Calculated properties

Measurements on unstrained Se (P3221) find a smallest direct gap of 1.95 eV (at an unstated temperature).
Q: What does r²SCAN+rVV10 give for Se (P3121) (-1.5% biaxial strain in the (0001) plane)?
A: The computed Eg (direct) is 1.070 eV.

Q: What does HSE06@PBE give for monoclinic K-Ag-Au-Bi compound K4AgAuBi2 (C2/m, #12) (biaxially strained by +1% in the (100) plane, cell otherwise fixed)?
A: The computed Eg (direct) is 1.593 eV.

In the lab, unstrained RuGe0.5Si0.5 (alloy, P213) shows a band gap of 0.2 eV (electrical transport).
Task: estimate the GGA-PBE result for monoclinic ordered RuGe0.5Si0.5 (P21, #4) (in the unit cell of Co2GeSi) (remark: doubtful: the gap is so narrow that the bands may be crossed or inverted).
Answer: computed Eg (direct) 0.229 eV

Q: What does PBE0 give for hexagonal CsBa2PBr2 (P-6m2, #187)?
A: The computed Eg (direct) is 2.694 eV.

Q: What does HSE06+D3(BJ) give for monoclinic SbP4TaO10 (Pc, #7) (-1% isotropic strain within the (010) plane)?
A: The computed Eg (direct) is 2.615 eV.

Q: What does HSE06@PBE give for β-Ge3N4 (under uniaxial strain of +0.8% in the [0001] direction)?
A: The computed Eg (direct) is 3.276 eV.

Q: What does DFT-LDA give for orthorhombic CsBiSeTe (Pmm2, #25) (remark: doubtful: the gap is so narrow that the bands may be crossed or inverted)?
A: The computed Eg (direct) is 0.426 eV.

Task: estimate the HSEsol result for InGaAl2P4 (P-4m2).
Answer: computed Eg (direct) 2.347 eV

Experimentally, In2O3 (Ia-3) has a band gap of 2.6 eV.
Task: estimate the HSE06@PBE result for c-In2O3.
Answer: computed Eg (direct) 2.503 eV

Q: What does HSE06@PBE give for monoclinic tantalum niobium oxide TaNbO5 (P21/m, #11) (8 GPa)?
A: The computed Eg (direct) is 4.623 eV.

Experimentally, unstrained AlN (P63mc) has a band gap of 6.02 eV (298 K, direct).
Q: What does GW (G₀W₀@PBE) give for wurtzite AlN (-1.5% isotropic strain within the (0001) plane)?
A: The computed Eg (direct) is 5.838 eV.

Q: What does r²SCAN+D3(BJ) give for monoclinic Cd4SSeTe2 (Pm, #6) (2 GPa)?
A: The computed Eg (direct) is 0.569 eV.